{"formula": "RbCeS2", "sg": "R-3m", "xc": "HSE06", "cell volume per atom [Å³ per atom]": 30.1, "measured": "volume 29.77 Å³/atom (293 K, diffraction)"}
{"formula": "Ir2RhAl3", "sg": "Cmmm", "case": "+2% biaxial strain parallel to (001)", "xc": "r2SCAN", "cell volume per atom [Å³ per atom]": 13.7}
{"formula": "CsKLi2S2", "sg": "P4mm", "xc": "LDA", "cell volume per atom [Å³ per atom]": 22.4}
{"formula": "Mg2Si2PSbAs2", "sg": "C2", "case": "-3% biaxial strain parallel to (001)", "xc": "r2SCAN", "cell volume per atom [Å³ per atom]": 23.3}
{"formula": "Pb3CaTe4", "sg": "Cmmm", "xc": "BEEF-vdW", "cell volume per atom [Å³ per atom]": 36.0}
{"formula": "Nb8AlGaGe2", "sg": "P422", "xc": "PBEsol", "cell volume per atom [Å³ per atom]": 16.7}
{"formula": "α-quartz SiO2", "xc": "HSE06", "cell volume per atom [Å³ per atom]": 13.0, "measured": "volume 12.56 Å³/atom (diffraction)"}
{"formula": "CaHOBr", "sg": "P63mc", "xc": "LAK", "cell volume per atom [Å³ per atom]": 17.5}
{"formula": "SrMgBeN2", "sg": "I4mm", "xc": "MACE-MPA-0 (machine-learned potential)", "cell volume per atom [Å³ per atom]": 14.6}
{"formula": "CuSnBi", "sg": "F-43m", "xc": "PBEsol", "cell volume per atom [Å³ per atom]": 23.7}
{"formula": "HgZn2Te3", "sg": "Imm2", "xc": "GAM", "cell volume per atom [Å³ per atom]": 33.9}
{"formula": "SnSSe", "sg": "P63mc", "xc": "LDA", "cell volume per atom [Å³ per atom]": 23.0}
{"formula": "Lu2PbCl2", "sg": "R-3m", "xc": "r2SCAN+rVV10", "cell volume per atom [Å³ per atom]": 27.1}
{"formula": "BaSrPt2Ge6", "sg": "Amm2", "xc": "r2SCAN", "cell volume per atom [Å³ per atom]": 21.1}
{"formula": "Zn4Cu", "sg": "I4/mmm", "xc": "r2SCAN+SOC", "cell volume per atom [Å³ per atom]": 13.4}
{"formula": "HfCuSn", "sg": "P63mc", "case": "uniaxial [1-100] strain of -1%", "xc": "MACE-MPA-0 (machine-learned potential)", "cell volume per atom [Å³ per atom]": 18.6}